DFT results

Q: What does HSE06 hybrid DFT give for Ta<sub>3</sub>VRh<sub>4</sub> [I4/mmm]?
A: The heat of formation is -0.57 eV per atom.

Task: estimate the DFT (PBEsol) result for La4NiPt3Si4 [C2] (at 1.5 GPa).
Answer: electronic density of states near the Fermi level (within about 0.4 eV) 0.701 states/eV per atom

Q: What does DFT (PBEsol) give for In2GaAl3As6 [P31m]?
A: The volume per atom is 24.4 Å³/atom.

Q: What does SG4 give for Ca<sub>3</sub>Hf<sub>2</sub>ZrSb<sub>6</sub> [Cm]?
A: The heat of formation is -0.71 eV per atom.

Task: estimate the DFT (PBEsol) result for Y<sub>2</sub>SbTe [P4/mmm] (at the lattice parameters of In<sub>2</sub>SbTe).
Answer: room-temperature resistivity 22.2 micro-ohm cm

Q: What does DFT (PBEsol) give for Mo<sub>4</sub>C [I4<sub>1</sub>/amd]?
A: The volume per atom is 13.6 Å³/atom.

Task: estimate the DFT (PBEsol) result for LaPtSb [P6<sub>3</sub>/mmc] (remark: without LO-TO splitting).
Answer: highest Γ-point phonon frequency 189 cm-1

Task: estimate the AM05 result for Cd<sub>3</sub>SnS<sub>3</sub>Se [R3m].
Answer: electronic density of states near the Fermi level (within about 0.2 eV) 0.101 states/eV per atom

Task: estimate the HSE06 hybrid DFT result for LiAlI4 [I-4] (-1.5% biaxial strain in the (100) plane).
Answer: lowest optical phonon frequency at Γ (imaginary shown as negative) 25.22 cm-1

Task: estimate the r2SCAN meta-GGA result for ordered Cd<sub>0.2</sub>Hg<sub>0.6</sub>Zn<sub>0.2</sub>S [R3m].
Answer: heat of formation -0.48 eV per atom

Q: What does PET-MAD-S 1.6 (machine-learned potential) give for B2 RhZn (at the lattice parameters of RhAl) (remark: without LO-TO splitting)?
A: The highest Γ-point phonon frequency is 221 cm-1.

Task: estimate the PBEsol+D3(BJ)-ATM result for ordered Cs<sub>2</sub>Te<sub>0.5</sub>Se<sub>0.5</sub> [P4/mmm].
Answer: calculated E<sub>g</sub>^dir 1.927 eV

Q: What does r2SCAN meta-GGA give for Al5P2As2Sb [R3m]?
A: The unit-cell parameter a is 4.024 Å, the unit-cell edge length c is 49.45 Å, the mass density is 3.366 g/cm^3 and the average nearest-neighbor distance is 2.430 Å.

Q: What does HSE06 hybrid DFT give for Ag<sub>2</sub>Sb<sub>2</sub>O<sub>7</sub> [C2/m]?
A: The volume per atom is 15.3 Å³/atom.

Task: estimate the DFT (PBEsol) result for BaCa<sub>2</sub>LaCu [P4/mmm] (remark: without LO-TO splitting).
Answer: highest Γ-point phonon frequency 194 cm-1

Q: What does HSE06 hybrid DFT give for In<sub>5</sub>GaAs<sub>2</sub>Sb<sub>4</sub> [C2]?
A: The heat of formation is -0.25 eV per atom.

Q: What does r2SCAN meta-GGA give for Ti<sub>6</sub>Ga<sub>2</sub>C [P4/mmm]?
A: The heat of formation is -0.55 eV per atom.

Task: estimate the PBEsol+D3(BJ) result for ordered GaTe<sub>0.5</sub>S<sub>0.5</sub> [P6<sub>3</sub>mc] (+1.6% (0001) biaxial strain).
Answer: energy difference ΔE with respect to the unstrained lattice 3.694 meV/atom and direction-averaged in-plane stress σ<sub>ip</sub> (positive for tension) 1.502 GPa

Task: estimate the rVV10 result for ScSnSbTe<sub>4</sub> [R3m] (uniaxial ε_[0001] = +2%, ε<sub>⊥</sub> = 0).
Answer: calculated E<sub>g</sub>^dir 0.505 eV

Task: estimate the DFT (PBEsol) result for BaSr<sub>2</sub>Y [P4/mmm].
Answer: elastic stiffness c13 13.12 GPa, elastic stiffness c33 15.99 GPa, elastic stiffness c44 15.01 GPa, orientationally averaged unscreened plasma frequency 1.991 eV, Drude ħω_p (ab-plane component) 2.205 eV and unscreened plasma frequency along c 1.472 eV

Q: What does PET-OMAD-S (machine-learned potential) give for NiAs-type SnCu (+1.2% (10-10) biaxial strain)?
A: The volume per atom is 18.5 Å³/atom.
Measurements on unstrained SnCu (P63/mmc) find a volume of 19.33 Å³/atom (diffraction).

Q: What does DSH give for CsTiO<sub>6</sub>Cl [P312]?
A: The calculated E<sub>g</sub>^dir is 4.972 eV.

Q: What does r2SCAN meta-GGA give for HfTaSi<sub>2</sub>C<sub>4</sub> [P3m1]?
A: The mass density is 7.581 g/cm^3, the average nearest-neighbor distance is 1.953 Å, the unit-cell parameter a is 3.272 Å, the unit-cell edge length c is 10.95 Å and the average distance from the Ta site to its 4 nearest neighbors is 2.061 Å.

Q: What does DFT (PBEsol) give for Pt2Si [Fm-3m]?
A: The electronic density of states near the Fermi level (within about 0.2 eV) is 0.563 states/eV per atom and the mean carrier speed at the Fermi energy is 5.042 10⁵ m/s.